DFT results

When wolframite-type VInO₄ ((001) plane strained biaxially by +1.5%) is calculated with r2SCAN meta-GGA, the calculated smallest direct gap is 1.976 eV.

When rhombohedral PbTlTeI in R3m, no. 160 is calculated with HSE06 hybrid DFT, the calculated smallest direct gap is 1.578 eV.

We ran EV93 on orthorhombic CsH₂I in Pmmn, no. 59 and found that its calculated smallest direct gap is 4.826 eV.

We ran OFR2 on Lu4Se3O4 in Amm2 (remark: doubtful: the k-mesh, or the interpolation on it, may be too coarse) and found that its calculated smallest direct gap is 0.953 eV.

When Ga2Al2PSb3 in Pmm2 is calculated with HISS, the calculated smallest direct gap is 1.175 eV.

When K2Ba2BiSb in P-4m2 is calculated with DSH, the calculated smallest direct gap is 1.888 eV.

When rhombohedral indium aluminum nitride InAlN₂ in R3m, no. 160 is calculated with HSE06 hybrid DFT, the calculated smallest direct gap is 1.939 eV. Measurements on Al0.5In0.5N (alloy, wurtzite, P63mc) find an optical gap of 2.56 eV (film, sputtered on sapphire, degenerate n-type 10^20-10^21 cm-3, Burstein-Moss shifted).

We ran HSE06 hybrid DFT on rhombohedral Al₂Ga₂P₃Sb in R3m, no. 160 (using the Ga₂Al₂P₃As cell parameters) and found that its calculated smallest direct gap is 0.782 eV.

When tetragonal sodium gallium oxide NaGaO₂ in I4̄2d, no. 122 is calculated with HSE06 hybrid DFT, the calculated smallest direct gap is 4.532 eV.

When tetragonal titanium zirconium nickel antimonide Ti₂ZrNi₄Sb₄ in I4̄2m, no. 121 (strained +1.5% in shear between [100] and [001]) is calculated with WC, the calculated smallest direct gap is 1.024 eV.

When trigonal lithium iridium sulfide LiIrS₂ in P3̄m1, no. 164 is calculated with DFT (PBEsol), the calculated smallest direct gap is 1.210 eV.

When rhombohedral Ga₂TeSe in R3m, no. 160 is calculated with HSE06+D3, the calculated smallest direct gap is 1.359 eV. Experiment gives GaTe0.5Se0.5 (alloy, monoclinic, C2/m) a band gap of 1.8 eV (nanostructure, photoluminescence).

We ran HSE06 hybrid DFT on tetragonal silver cadmium selenide Ag₂CdSe₄ in I4₁/a, no. 88 (under 6 GPa) and found that its calculated smallest direct gap is 1.241 eV.

When monoclinic HgCN₂ in P2₁/c, no. 14 ((010) plane strained biaxially by -3%) is calculated with HSE06 hybrid DFT, the calculated smallest direct gap is 3.160 eV.

When tetragonal AlAgSiSe₄ in I4̄, no. 82 (under uniaxial strain of +2% in the [001] direction) is calculated with SCAN, the calculated smallest direct gap is 2.627 eV.

We ran DFT (PBEsol) on cubic Ti-Ru-Al compound TiRuAl₂ in F4̄3m, no. 216 ((001) plane strained biaxially by -1.2%) and found that its calculated smallest direct gap is 0.479 eV.

When tetragonal indium aluminum phosphide InAlP₂ in P4̄m2, no. 115 ((100) plane strained biaxially by -1.5%) is calculated with HSE06 hybrid DFT, the calculated smallest direct gap is 1.956 eV. When In0.5Al0.5P (zincblende random alloy, F-43m) is measured, the smallest direct gap is 2.6 eV (film, low-temperature optical absorption).

When rhombohedral SnNa₂GeCl₆ in R3, no. 146 (using the Na₂SnGeBr₆ cell parameters) is calculated with HISS (remark: doubtful: a control may not isolate what it is meant to, or may not be quite as described), the calculated smallest direct gap is 5.528 eV.

We ran PBEsol+D3(BJ) on monoclinic Au₂N₂C₂SO in Pm, no. 6 ((001) plane strained biaxially by +3%) and found that its calculated smallest direct gap is 2.194 eV.

When monoclinic Sn₇GeAs₈Se₈ in P2, no. 3 (under 2 GPa) is calculated with r2SCAN+rVV10, the calculated smallest direct gap is 1.534 eV.

When kesterite ZnAg₂SiS₄ is calculated with HISS, the calculated smallest direct gap is 3.603 eV. Measurements on ZnAg2SiS4 (monoclinic, Pc) find a band gap of 3.28 eV (direct).

We ran optB88-vdW on tetragonal rubidium sodium magnesium arsenide RbNaMg₂As₂ in P4mm, no. 99 and found that its calculated smallest direct gap is 0.885 eV.

We ran DD-RSH-CAM on orthorhombic CdSr₂AsSb in Cmc2₁, no. 36 and found that its calculated smallest direct gap is 1.042 eV.

When orthorhombic SO₂ in Ama2, no. 40 is calculated with r2SCAN meta-GGA (remark: doubtful: it relaxed to a cell whose proportions differ from the given one's by over 8%), the calculated smallest direct gap is 5.185 eV.